| Compound | Space group | experiment | Theory | V/N [Å³/atom] |
|---|---|---|---|---|
| RbLa4Sb3S2 | R3m | - | r2SCAN+rVV10 | 33.4 |
| Zn3Ni13Tm6 | R-3m | - | r²SCAN | 15.7 |
| InBa4O | Cmcm | - | rev-vdW-DF2 | 36.4 |
| RuTeS | Pca21 | - | r2SCAN+rVV10 | 18.4 |
| PbSiF6 | R-3m | - | r2SCAN+rVV10 | 11.8 |
| BaH2S4 | P21 | - | rev-vdW-DF2 | 20.4 |
| TiLiP2O7 | P21 | - | r2SCAN+U | 12.2 |
| GeAs | C2/c | - | r²SCAN | 26.8 |
| Zr5As3O | P63/mcm | - | r²SCAN | 17.1 |
| Cd2O3 | P21/c | - | r²SCAN | 13.3 |
| Ba3GeO | R-3c | - | r2SCAN+rVV10 | 30.4 |
| SnPdTh | F-43m | - | r²SCAN | 26.0 |
| LiNi8Ga3O16 | C2 | - | r²SCAN | 9.7 |
| ScB3C3 | P-62m | - | r2SCANh | 10.2 |
| Y2TiAs4F30 | C2/m | - | r²SCAN | 13.5 |
| TaLuO4 | P2/c | volume 11.92 Å³/atom (diffraction) | HSE | 12.4 |